Computed values

We ran optB88-vdW on a neutral Mg vacancy in MgAuSb in I-4m2 (under -2% of biaxial strain in the (001) plane, 24-atom cell) and found that its N(E) within ~0.4 eV of EF is 0.202 states/eV per atom. We ran PBEsol on CdI2-type titanium ditelluride and found that its calculated E_gap is 0.00 eV. In experiments on TiTe2 (P-3m1), the band gap is 0 eV (metallic, no gap). We ran HSE06 on a neutral Co-on-Mn antisite defect in MnCoP₆ in No. 12 (supercell of 32 atoms) and found that its N(E) within ~0.4 eV of EF is 0.051 states/eV per atom, its degree of spin polarisation around EF is -77.67 %, its net spin magnetic moment per cell is 5.959 Bohr magnetons and its highest spin moment of any atom is 2.245 Bohr magnetons. We ran r2SCAN on Zn substituting for In in InGa3P4 in Amm2 (1 in 4) and found that its unit cell dimension a is 3.892 Å, its lattice constant b is 7.833 Å, its c is 11.12 Å, its average bond length at the dopant site (4 nearest neighbors) is 2.339 Å and its volumetric strain based on volume per atom is -1.877 %. We ran HISS on BaIn₃Bi in No. 107 and found that its calculated E_gap is 0.00 eV. When a Sb-for-Te substitution (site 1 of 3) in MgCdSTe in No. 156 (substitution level 1/12) is calculated with vdW-DF-cx (remark: doubtful: the moment doesn't fit the electron count, so bands are partly filled on this k-mesh), the net spin magnetic moment per cell is 0.556 Bohr magnetons and the highest spin moment of any atom is 0.118 Bohr magnetons. We ran HSE06 on a Cd-for-In substitution (next to 3 As and 1 P) in In₄GaP₂As₃ in No. 5 (substitution level 1/12) and found that its calculated largest energy gap near the Fermi level is 0.871 eV and its calculated energy gap between occupied and unoccupied states is 0.000 eV. We ran rMS-RPBEl on Ag₄AlGa₃S₈ in No. 5 (remark: doubtful: it includes the strain energy of another functional's geometry) and found that its formation energy is -0.48 eV atom⁻¹. We ran HSEsol on a (100)-oriented surface of sodium iodate in No. 62 (slab thickness = 9.6 Å) (remark: doubtful: it includes the strain energy of another functional's geometry) and found that its γ_surf is 0.32 J/m². We ran HSE06 on Zr substituting for Ta (site 1 of 2) in MnTa2S4Se2 in P3m1 (1 in 8) (remark: not the ground state; doubtful: it includes the strain energy of another functional's geometry) and found that its substitution energy is -0.80 eV. When a (111)-oriented surface of Fr₂NbBr₆ in No. 225 (slab thickness = 12.4 Å) is calculated with r²SCAN+SOC, the electron work function is 3.98 eV. We ran PET-OMat-S (machine-learned potential) on the (11-20) surface of WC-type ZrSe in P-6m2 (15.9 Å film) and found that its γ_surf is 1.13 J/m². We ran rev-vdW-DF2 on a two-dimensional (2D) nanosheet of NbWTe₄ in No. 8 (1-layer) and found that its electron work function is 5.17 eV. When the (11-20) surface of Ti3TaIn2C2 in P3m1 (4.7 Å film) is calculated with vdW-DF3-opt1, the electron work function is 4.04 eV. We ran HSE06 on Co₄PtNiAl₂ in No. 12 and found that its N(E) within ~0.4 eV of EF is 0.335 states/eV per atom, its degree of spin polarisation around EF is -22.10 % and its highest spin moment of any atom is 2.065 Bohr magnetons. We ran r²SCAN+D3(BJ) on a sheet of TaWS3Se in Cm (3 layers) and found that its cleavage energy is 0.50 J/m². We ran r2SCAN on a (100) film of Mn2Hg5 (about 10 Å thick, with Au for the outermost Hg) and found that its electron work function is 4.46 eV. We ran rVV10 on AsNF2 in Cmc21 and found that its calculated E_gap is 2.52 eV. We ran r2SCAN on a Mn-for-Si substitution in beta-NaFeO2-type magnesium silicon nitride (substitution level 1/8) and found that its net spin magnetic moment per cell is 3 Bohr magnetons and its highest spin moment of any atom is 2.500 Bohr magnetons. We ran PBEsol on a neutral Pt-on-Ag antisite defect in PtAu₄Ag in No. 65 (supercell of 36 atoms) and found that its N(E) within ~0.4 eV of EF is 0.339 states/eV per atom. We ran r²SCAN+rVV10 on Cl substituting for O (site 4 of 4) in SrCaSn2O6 in Pmn21 (1 in 24) (remark: doubtful: it includes the strain energy of another functional's geometry) and found that its substitution energy is 4.22 eV. When Sn substituting for Ag in hcp Ag in P63/mmc (1 in 36) is calculated with optB88-vdW (remark: doubtful: it includes the strain energy of another functional's geometry), the substitution energy is -0.27 eV. When Hf₂NiAg₃ in No. 99 is calculated with HSE06, the magnetic moment is 0.07 Bohr magnetons per atom. When a (010)-oriented surface of barium azide in No. 11 (slab thickness = 6.5 Å) is calculated with PBEsol, the γ_surf is 0.32 J/m². When a (001)-oriented surface of FeRh₄ in No. 139 (slab thickness = 9.2 Å) is calculated with r2SCAN (remark: not the ground state; doubtful), the magnetic moment is 0.37 Bohr magnetons per atom. We ran PBEsol0 on a neutral Ga-on-As antisite (site 4 of 6) in In2Ga5As6Sb in R3m (42-atom cell) (remark: doubtful: the moment doesn't fit the electron count, so bands are partly filled on this k-mesh) and found that its calculated energy gap between occupied and unoccupied states is 0.000 eV, its net spin magnetic moment per cell is 1 Bohr magnetons and its highest spin moment of any atom is 0.117 Bohr magnetons. When a Sn-for-Si substitution in V₃Mn₄Si in No. 166 (substitution level 1/4) is calculated with r²SCAN+rVV10 (remark: doubtful), the N(E) within ~0.4 eV of EF is 0.588 states/eV per atom, the degree of spin polarisation around EF is 19.76 %, the net spin magnetic moment per cell is 16.44 Bohr magnetons and the highest spin moment of any atom is 2.569 Bohr magnetons. We ran PBEsol on a neutral W-on-Mo antisite defect (next to 2 Ta and 6 W) in TaW₅Mo₆ in No. 71 (24-atom supercell, elemental reference states) and found that its formation energy E_f is 0.07 eV. When a neutral O monovacancy in ZnMnAsO in No. 99 (supercell of 32 atoms) is calculated with r²SCAN+rVV10, the net spin magnetic moment per cell is 0.000 Bohr magnetons and the highest spin moment of any atom is 3.872 Bohr magnetons. When a (010)-oriented surface of InAl₃As₃Sb in No. 8 (slab thickness = 4.2 Å) is calculated with LDA (remark: doubtful: it includes the strain energy of another functional's geometry), the γ_surf is 0.64 J/m². We ran r2SCAN on a neutral P-on-Se antisite defect (site 1 of 2) in Sc₄PSe₂S in No. 10 (supercell of 32 atoms) and found that its N(E) within ~0.4 eV of EF is 0.443 states/eV per atom. We ran HSE06 on a (10-10)-oriented surface of Mg₂Eu in No. 194 (slab thickness = 10.8 Å) and found that its calculated E_gap is 0.00 eV.